Calculated properties

VNbS4 in Cmmm (at 4 GPa) was studied in PBEsol, where its longest distance from Nb to its first shell of neighbours equals 2.445 Å and its change in volume equals -3.208 %.

Within PBE+D3, Ga4Te3S in P3m1 is found to have a hole mass (harmonic mean over directions) of 0.354 m_e, a shear modulus (Hill average) of 15.18 GPa, a Young's modulus (Hill average) of 38.23 GPa, an elastic constant C11 of 72.27 GPa and an elastic constant C12 of 20.01 GPa.

Within PBE, GeNbCSn in Pmm2 is found to have a density of 6.161 g/cm³, a mean distance to the nearest neighbour of 2.255 Å, a lattice constant a of 3.311 Å, a lattice constant b of 3.737 Å, a lattice constant c of 6.454 Å and a mean distance from the Nb site to its 2 nearest neighbours of 2.074 Å.

Sn2SbVO6 in Pmm2 was studied in PBEsol, where its density of states within about 0.2 eV of the Fermi level equals 0.253 states/eV per atom and its spin polarisation near the Fermi level equals 71.99 %.

Ba3Zr2TiO9 in P4/mmm (-0.5% uniaxial strain along [110]) was studied in r2SCAN, where its volume equals 14 Å³ per atom.

Within MACE-MPA-0 (machine-learned potential), PbGa4 in P4/nbm is found to have an elastic constant C44 of 2.62 GPa.

CdZnSeTe in R3m was studied in LDA, where its volume equals 27 Å³ per atom.

In experiments on TaN (P63/mmc), a = 3.048, c = 4.918 Å (diffraction). In experiments on TaN (ε, hexagonal, P-62m), the density is 13800 kg/m³. Within PBEsol, TaN (tantalum nitride) in P6₃/mmc is found to have a density of 15.24 g/cm³, a mean distance to the nearest neighbour of 2.222 Å, a lattice constant a of 2.892 Å, a lattice constant c of 5.864 Å and a mean distance from the Ta site to its 6 nearest neighbours of 2.222 Å.

Zr2Rh4AlSb in R-3m was studied in PBEsol, where its lowest optical phonon at the zone centre (negative if imaginary) equals 55.48 cm⁻¹.

Within PBE, PtPdSi (platinum palladium silicide) in P6₃/mmc is found to have a density of states within about 0.2 eV of the Fermi level of 0.553 states/eV per atom.

Within PBE, CaO₂ (calcium oxide) in I4/mmm (remark: doubtful) is found to have a hole mass (harmonic mean over directions) of 1.877 m_e.

Within PBE, Rb₅CuSe₃ (rubidium copper selenide) in P-62m ((11-20) plane strained biaxially by +3%) is found to have a volume of 43 Å³ per atom.

HgCd₂SeTe₂ in I-4m2 was studied in PET-OMat-S (machine-learned potential), where its shear modulus (Hill average) equals 14.26 GPa, its Young's modulus (Hill average) equals 37.91 GPa, its elastic constant C11 equals 60.83 GPa, its elastic constant C12 equals 19.70 GPa, its elastic constant C13 equals 31.44 GPa and its elastic constant C33 equals 45.68 GPa.

Rb₄GaVF₁₂ (rubidium gallium vanadium fluoride) in P-3m1 was studied in PBEsol (remark: doubtful), where its lattice constant c equals 10.19 Å.

Within r2SCAN, PdNi6AgIn4 in Pmm2 (+0.75% biaxial strain in the (001) plane) is found to have a density of states within about 0.4 eV of the Fermi level of 0.702 states/eV per atom.

IrCo3GeSi3 in R3 (at 1.5 GPa) was studied in PBEsol, where its lowest optical phonon at the zone centre (negative if imaginary) equals 141.3 cm⁻¹.